First-principles data

Calculations on monoclinic Sn2GeSi3N8 [Pm, No. 6] (-3% equibiaxial strain in (001), other strain components zero) with DFT (PBEsol) yield a calculated bandgap energy of 2.13 eV.
Calculations on a 2D form of ordered W0.5Mo0.5Se2 with DFT (PBE) yield a calculated bandgap energy of 1.46 eV.
Calculations on RuCo2NiSi8 [P2/m] (-1% biaxial strain in the (001) plane) with DFT (PBEsol) yield a calculated bandgap energy of 0.00 eV.
With DFT (PBEsol), we obtain for monoclinic ordered Ni2In1.5Al1.5 [P2/m, No. 10] (under uniaxial strain of +2.4% in the [100] direction) a calculated bandgap energy of 0.00 eV.
With r2SCAN0, we obtain for cubic lead titanate [Pm-3m, No. 221] (initial space group: Pm-3m) a calculated bandgap energy of 3.76 eV.
With HSE06 hybrid DFT, we obtain for tetragonal strontium peroxide [I4/mmm, No. 139] (at a pressure of 4 GPa) a calculated bandgap energy of 4.69 eV.
With LAK, we obtain for tetragonal MoVB2 [I41md, No. 109] a calculated bandgap energy of 0.00 eV.
Calculations on hexagonal tungsten disulfide [P63/mmc, No. 194] (-2.4% (0001) biaxial strain) with GW (G0W0 from PBE) yield a calculated bandgap energy of 1.42 eV. Experiment gives unstrained WS2 (2H, P63/mmc) a band gap of 1.35 eV.
Calculations on tetragonal In2AlAs2Sb [I-4m2, No. 119] with rev-vdW-DF2 yield a calculated bandgap energy of 0.00 eV.
Calculations on PbSi7 [Cm] with mBJ yield a calculated bandgap energy of 0.22 eV.
Calculations on trigonal Hf2Si3C5 [P3m1, No. 156] (+3% (11-20) biaxial strain) with HSE06@PBE yield a calculated bandgap energy of 1.73 eV.
With HSE06 hybrid DFT, we obtain for tetragonal LaMnBiO [P4/nmm, No. 129] (at a pressure of 4 GPa) a calculated bandgap energy of 1.06 eV.
With r2SCAN+D4, we obtain for wurtzite magnesium oxide [P63mc, No. 186] (applied [1-100]–[0001] shear of +3.6%) a calculated bandgap energy of 4.23 eV. As measured, unstrained MgO (magnesia, Fm-3m) has a band gap of 7.8 eV.
With optB88-vdW, we obtain for orthorhombic Cd4SSe2Te [Pmm2, No. 25] (under uniaxial strain of -1% in the [010] direction) a calculated bandgap energy of 0.36 eV.
With HSE06@PBE, we obtain for cubic OsGe [P213, No. 198] (+1.6% equibiaxial strain in (111), other strain components zero) a calculated bandgap energy of 0.80 eV.
Calculations on orthorhombic TiWO5 [Pmn21, No. 31] (+1% equibiaxial strain in (001), other strain components zero) with HSEsol yield a calculated bandgap energy of 2.56 eV.